* body-centered cubic palladium: DFT (r2SCAN) density of states within about 0.2 eV of the Fermi energy 1.233 states/eV per atom, ⟨v_F⟩ 4.923 10⁵ m/s, ΔE vs. HCP 1.52 meV per atom
* CuBiO2 [Immm, No. 71]: hybrid DFT (HSE06) calculated VBM–CBM gap 1.65 eV
* Mg2TlZn [F-43m, No. 216], in the unit cell of Mg2TlAl: PBEsol+D3(BJ)-ATM density of states within about 0.2 eV of the Fermi energy 0.437 states/eV per atom, ⟨v_F⟩ 12.27 10⁵ m/s
* BeZnS2 [P3m1, No. 156], (0001)-plane biaxial strain: +1.5%: MACE-MPA-0 (machine-learned potential) strain energy E_s 3.862 meV per atom, mean in-plane stress σ_∥ (positive = tensile) 2.335 GPa
* CaMg2Pb [P4/mmm, No. 123]: DFT-PBEsol density of states within about 0.2 eV of the Fermi energy 0.550 states/eV per atom, ⟨v_F⟩ 6.551 10⁵ m/s
* InScAl2O6 [P21/c, No. 14]: PET-MAD-S 1.6 (machine-learned potential) lowest optical phonon frequency at Γ (imaginary shown as negative) -99.34 cm^-1
* TaSnTe4, two-dimensional crystal: DFT-PBEsol WF 4.93 eV
* Mo3S4Te2, two-dimensional crystal, ε = +1.6% along the shortest lattice translation, zero transverse strain: PBE0@PBE calculated VBM–CBM gap 2.63 eV
* Ti2ZrMoSi4 [Pmm2, No. 25]: DFT (LDA) enthalpy of formation -0.48 eV atom⁻¹
* ordered Ga0.5Al0.5Sb [P3m1, No. 156]: DFT-PBE Voigt–Reuss–Hill shear modulus 28.12 GPa, isotropic Young's modulus in the Voigt–Reuss–Hill (VRH) scheme 70.31 GPa, elastic tensor component C11 88.28 GPa, elastic tensor component C12 30.77 GPa, elastic tensor component C13 20.61 GPa, elastic tensor component C33 101.8 GPa
* α-gallium nitride, (0001)-plane biaxial strain: -1.5%: DFT-PBE relative change in the (0001) interplanar spacing 0.681 %
* strontium hafnate [Amm2, No. 38]: HSE06@PBE calculated smallest valence-to-conduction band gap at the same k-point 5.892 eV [observed: SrHfO3 (Pnma): band gap 6.1 eV (film, spectroscopic ellipsometry)]
* L12 Pt3Al: DFT (LDA) (remark: doubtful: it includes the strain energy of another functional's geometry) energy difference ΔE with respect to the P4/mbm phase 9.52 meV per atom
* NiZnO2 [P1, No. 1]: r2SCAN+rVV10 (remark: doubtful) orientationally averaged effective hole mass (harmonic average) 0.759 m_0
* ordered W0.5Mo0.5Se2 [Pmmn, No. 59], under uniaxial strain of -0.5% in the [010] direction: HSE06+D3(BJ)-ATM calculated smallest valence-to-conduction band gap at the same k-point 1.591 eV [observed: unstrained W0.5Mo0.5Se2 (alloy, P63/mmc): smallest direct gap 1.6 eV (80 K, reflectance)]
* CuIn4 [I4/mmm, No. 139], under uniaxial strain of +3% in the [100] direction: DFT-PBE unit-cell edge length c 21.35 Å, density ρ 7.291 g cm⁻³, mean nearest-neighbor separation 3.042 Å, minimum first-shell distance around Cu 2.883 Å, distance from copper to the furthest atom in its first coordination sphere 2.883 Å, mean transverse strain ε_trans -1.024 %